DFT results

Calculations on the PPdSr(11-20) surface (P63/mmc) (film 8.2 angstroms in thickness) with DFT (r2SCAN) yield a specific surface energy of 1.12 J/m^2.
Calculations on the (100) surface of BaCaCdAs2 (Cmc21) (8.8 Å film) with r2SCAN+rVV10 yield a calculated E_gap of 1.00 eV.
Calculations on Au substituting for Mg in Rb3MgH5 (I4/mcm) (1 in 4) with SevenNet-l3i5+D3(BJ) (machine-learned potential) yield a ΔE_sub of 0.74 eV.
With DFT (PBEsol), we obtain for Mo3WZr2 (R-3m) an enthalpy of formation of -0.13 eV per atom.
Calculations on Ga2GeSr2 (C2/m) with r2SCAN+D3(BJ)-ATM yield a density of states within about 0.2 eV of the Fermi energy of 0.310 states/eV per atom.
With DFT (r2SCAN), we obtain for Fe3InPb2 (Cmmm) an a-axis length of 5.424 Å, a b-axis lattice constant of 9.386 Å, a c of 4.705 Å, a theoretical density of 9.660 g/cm³, a mean distance to the closest neighbouring atom of 2.749 Å and an average distance from Pb to its 6 nearest neighbors of 2.826 Å.
With HISS, we obtain for neutral V_Br (site 1 of 2) in CsCuBr3 (cesium tribromocuprate(II)) (I4/mmm) (30-atom simulation cell) a calculated width of the largest electronic gap close to EF of 1.359 eV and a maximum site-projected spin moment of 0.611 μ_B. In the lab, undoped CsCuBr3 (orthorhombic, face-sharing octahedral dimers, C2221) shows a band gap of 1.8 eV (powder, 300 K, diffuse reflectance UV-Vis).
Calculations on α-PbO2-type stannic oxide with hybrid DFT (HSE06) yield an average electron effective mass of 0.22 m_e. As measured, SnO2 (P42/mnm) has an electron mass of 0.3 m_e (density-of-states).
Calculations on AlAs2In2P (P3m1) with DFT (r2SCAN) yield an a-axis length of 4.163 Å and a c of 20.50 Å.
With DFT-LDA, we obtain for Sn_Zn (site 4 of 7) in MgO8Zn7 (R3m) (on 1 of 21 sublattice sites) a net spin magnetic moment per cell of 0.000 μ_B and a maximum site-projected spin moment of 0.000 μ_B.
Calculations on NiV2O6 (nickel(II) metavanadate) (Amm2) with hybrid DFT (HSE06) yield a maximum site-projected spin moment of 1.736 μ_B.
Calculations on Te_Se in a sheet of I2Mg2Se (on 1 of 7 sublattice sites) with DFT (r2SCAN) yield a conduction band minimum below the vacuum level of 3.32 eV.
With PET-OMat-S (machine-learned potential), we obtain for CoB (cobalt monoboride) (Pnma) a G_VRH of 151.7 GPa, a modulus of elasticity (Hill average) of 388.4 GPa, an isotropic Poisson ratio (VRH) of 0.280, a longitudinal sound speed in the polycrystalline material of 8.161 km/s, a transverse elastic wave velocity in the polycrystal of 4.512 km/s and a θD from the mean sound velocity of 755.7 K. In experiments on it, the Debye temperature is 696 K (calorimetric, low-temperature specific heat).
With DFT-LDA, we obtain for Pb_Ti in Al2OTi6 (Fm-3m) (on 1 of 24 sublattice sites) (remark: doubtful: it includes the strain energy of another functional's geometry) a ΔE_sub of 2.65 eV.
With hybrid DFT (HSE06), we obtain for Au_Sn in LiNbO3-type zinc tin trioxide (R3c) (on 1 of 8 sublattice sites) (remark: doubtful: the run may have ended in a false, metastable or unconverged electronic or spin state) a ΔE_sub of 7.49 eV.
With HSEsol, we obtain for the BaMnP2S8(10-10) surface (P-3) (film 10.0 angstroms in thickness) a conduction band minimum below the vacuum level of 5.15 eV.
Calculations on the C3MnSc3(001) surface (Cmcm) (film 4.7 angstroms in thickness) with DFT (r2SCAN) yield a density of states within about 0.2 eV of the Fermi energy of 0.750 states/eV per atom.
Calculations on Br_S (next to 2 Cd and 2 Zn) in CdMg2S6Zn3 (Cm) (on 1 of 12 sublattice sites) with hybrid DFT (HSE06) (remark: doubtful: the moment doesn't fit the electron count, so bands are partly filled on this k-mesh) yield a calculated width of the largest electronic gap close to EF of 2.474 eV, a calculated electronic gap between occupied and empty levels of 0.000 eV, a net spin magnetic moment per cell of 0.750 μ_B and a maximum site-projected spin moment of 0.075 μ_B.
Calculations on the AuBaPd2(11-20) surface (R-3m) (film 6.9 angstroms in thickness) with DFT (PBEsol) yield a density of states within about 0.2 eV of the Fermi energy of 0.422 states/eV per atom.
Calculations on a neutral Mg-on-Ga antisite (site 2 of 2) in Mg3Ga2GeO8 (Cm) (28-atom cell) with DFT (r2SCAN) yield a calculated electronic gap between occupied and empty levels of 0.671 eV.
With MACE-MPA-0 (machine-learned potential), we obtain for the CO5Sc5(100) surface (C2/m) (film 14.2 angstroms in thickness) a specific surface energy of 2.10 J/m^2.
Calculations on Si_Ga (next to 4 As) in Al4As5Ga2Sb (R3) (on 1 of 8 sublattice sites) with DFT (PBEsol) (remark: doubtful) yield a ΔE_sub of 1.36 eV.
With DFT (r2SCAN), we obtain for the (11-20) surface of Zr2Se (P63/mmc) (3.5 Å film) a vacuum work function of 4.16 eV.
With DFT (PBEsol), we obtain for neutral V_Sn (site 1 of 3) in Ca2Ir3RhSn4 (P-4m2) (30-atom simulation cell) a density of states within about 0.4 eV of the Fermi energy of 0.484 states/eV per atom.
With DFT-LDA, we obtain for As4BiPt4Sb3 (R3) a V/N of 19.9 Å3/atom.
Calculations on the (001) facet of CsBH4 (cesium tetrahydroborate) (F-43m) (film 3.6 angstroms in thickness) with hybrid DFT (HSE06) yield an ionisation energy of 7.13 eV.
With BEEF-vdW, we obtain for the FeGeHf(001) surface (I4/mmm) (film 13.1 angstroms in thickness) a net magnetic moment μ of 0.63 μB per atom.
With DFT (r2SCAN), we obtain for a two-dimensional crystal of Hf4S4SeTe3 an enthalpy of formation of -1.46 eV per atom.
With DFT-LDA, we obtain for the FePd3Ti4(110) surface (P4/mmm) (film 4.0 angstroms in thickness) a vacuum work function of 3.94 eV.
Calculations on the CdHgTe5Zn3(11-20) surface (R3m) (film 8.8 angstroms in thickness) with DFT (r2SCAN) yield a specific surface energy of 0.23 J/m^2.
With DFT (r2SCAN), we obtain for S_Se (site 4 of 4) in LaSe2 (lanthanum diselenide) (Pma2) (on 1 of 16 sublattice sites) an a-axis length of 8.493 Å, a b-axis lattice constant of 4.274 Å, a c of 8.635 Å, a mean distance between the dopant and its 2 nearest neighbours of 2.703 Å and an atomic volume change ΔΩ/Ω0 of -0.655 %.
Calculations on neutral V_Cd (site 2 of 3) in Cd3Hg3Se2Te4 (P1) (relative to the pure elements, supercell of 24 atoms) with hybrid DFT (HSE06) (remark: doubtful: it includes the strain energy of another functional's geometry) yield an E_form of 2.55 eV.